Computed values

Within r2SCAN, AsN3S20Cl4 (#1) is found to have a volume per atom of 30 Å³ per atom.
Fe2SiO6 (#136) was studied in r²SCAN+U, where its volume per atom equals 9 Å³ per atom.
K2S2O7 (#8) was studied in r2SCAN, where its volume per atom equals 16 Å³ per atom. In the lab, K2S2O7 (C2/c) shows a volume of 14.95 Å³/atom (diffraction).
CaPdF6 (#148) was studied in r²SCAN+U, where its volume per atom equals 14 Å³ per atom. Experimentally, CaPdF6 (R-3) has a volume of 14.18 Å³/atom (diffraction).
Within r2SCAN, GdRhAs (#62) is found to have a volume per atom of 19 Å³ per atom.
epsilon-FeSi (without spin polarization) was studied in r²SCAN+rVV10, where its volume per atom equals 11 Å³ per atom.
Within r2SCAN, HgBe2O3 (#65) is found to have a volume per atom of 11 Å³ per atom.
Within r2SCAN, CoMn(CN)3 (P-1) is found to have a volume per atom of 13 Å³ per atom.
Within r²SCAN+U, 2H-AgFeO2 (P63/mmc) is found to have a volume per atom of 12 Å³ per atom. In experiments on AgFeO2 (R-3m), the volume is 12.39 Å³/atom (diffraction).
Within r²SCAN+U, LiFeO2 (#62) is found to have a volume per atom of 9 Å³ per atom.
Within r2SCAN, SrGa2 (#191) is found to have a volume per atom of 26 Å³ per atom.
Within r²SCAN+U, MnMo(BO3)2 (#148) is found to have a volume per atom of 10 Å³ per atom.